Formula; Space group; System; Theory; Remark; Result; lab value
Cu2GeS3; #44; -; DFT (r2SCAN); -; energy of formation -0.43 eV/atom; Cu2GeS3 (Cc): formation enthalpy -214 kJ/mol (by electromotive force measurements)
RbTlIn2I2Cl2; #10; -; hybrid DFT (HSE06); -; bulk modulus 14 GPa; -
Zr6AlCrO2; Amm2; -; HSE12s; -; theoretical band gap 0.00 eV; -
Pt4Cu5; #139; -; MACE-MPA-0 (machine-learned potential); -; "elastic constant C44 80.66 GPa; highest zone-centre vibration of the computed cell 189.0 cm⁻¹; Poisson's ratio (Hill average) 0.362; longitudinal speed of sound in a polycrystal 4.084 km/s; transverse speed of sound in a polycrystal 1.897 km/s; elastic Debye temperature 265.4 K"; -
1T-NbTe2; -; 2D sheet, number of layers: 2; HISS; -; theoretical band gap 0.00 eV; bulk NbTe2 (C2/m): band gap 0 eV (a metal, no gap)
ScInN2 (010); #26; film thickness 6.1 Å; DFT (r2SCAN); -; ionization energy 5.37 eV; -
Cs2ReFBr5 (100); #107; film thickness 3.7 Å; hybrid DFT (HSE06); not the ground state; theoretical band gap 2.91 eV; -
Au3Ag; P63/mmc; neutral Au vacancy, 24-atom cell; DFT (PBEsol); -; density of states within about 0.4 eV of the Fermi level 0.266 states/eV per atom; -
Ta2NbNi3Al6; #8; neutral Nb antisite on the Al site (site 3 of 6), supercell size: 36 atoms, reference: pure elements; vdW-DF2; doubtful: it includes the strain energy of another functional's geometry; defect formation energy 0.02 eV; -
HfZrCS; P-3m1; neutral Hf vacancy, 32-atom cell; hybrid DFT (HSE06); -; density of states within about 0.4 eV of the Fermi level 0.208 states/eV per atom; -
Ra2TeF2; #139; -; DFT (PBEsol); without LO-TO splitting; top optical phonon 234 cm-1; -
BaGdO2; C2/m; -; DFT (PBEsol); -; volume 16.8 Å³/atom; -
Cs2SrCdAs2; #115; neutral As antisite on the Cd site, 48-site supercell; DFT (PBEsol); -; theoretical gap between filled and empty levels 0.067 eV; -
SnPbGe3Si; #8; -; DFT (r2SCAN); -; energy of formation 0.15 eV/atom; -
AgHgSCl; #51; -; BEEF-vdW; -; bulk modulus 20 GPa; -
Ir4Ni4Pd; #139; -; HSEsol; -; volume 12.7 Å³/atom; -